First-principles data

BiRbCl₄ (P2/c) by HSE06 => theoretical bandgap 4.66 eV
Nb₈SnSr₁₅O₂₄N₈ (Cm) by G0W0 with spin-orbit coupling => theoretical bandgap 1.78 eV
BaMg2Cl6 (P-31m) by r2SCAN+rVV10 => theoretical bandgap 6.24 eV
AlInCu₂S₄ (I-4) by r2SCAN => theoretical bandgap 1.18 eV
Ba₃CoC₃N₃ (P6₃/m) by r2SCAN => theoretical bandgap 0.79 eV
Tm₂CaGe₄O₁₂ (P4/nbm) by HSE06 (remark: 4f levels left out) => theoretical bandgap 5.20 eV
Rh₇CrSe₃₆Cl₂₄ (P1) by HSE06 => theoretical bandgap 2.48 eV
cubic perovskite SnBaO₃ by an optimally tuned hybrid with spin-orbit coupling => theoretical bandgap 3.23 eV [measured: band gap 2.99 eV (cubic perovskite, single crystal, 298 K, indirect, melt-grown, undoped, optical absorption)]
HgLu₂₄Sr₁₁O₄₈ (Imm2) by HSE06 => theoretical bandgap 3.78 eV
YCuTe2 (P3m1) by HSE06 => theoretical bandgap 1.13 eV [measured: YCuTe2 (low-temperature trigonal, P-3m1): band gap 0.6 eV (ceramic)]
Al₈Ag₁₆B₈OS₃₁ (P1) by an optimally tuned hybrid with spin-orbit coupling => theoretical bandgap 3.43 eV
Ag₂IF·H₂O (P2₁) by HSE06 => theoretical bandgap 2.26 eV
Sr₂SiS₄ (P2₁/m) by G0W0 with spin-orbit coupling => theoretical bandgap 4.88 eV [measured: band gap 4.35 eV (monoclinic P21/m, powder, diffuse reflectance)]
Y4N3 (R-3m), no spin by r2SCAN+D4 => theoretical bandgap 0.00 eV
Cr₂NiCuO₈ (C2/m) by r2SCAN+U+rVV10 => theoretical bandgap 0.46 eV
UK₂TeO₇ (P2₁/c) by HSE06 => theoretical bandgap 3.97 eV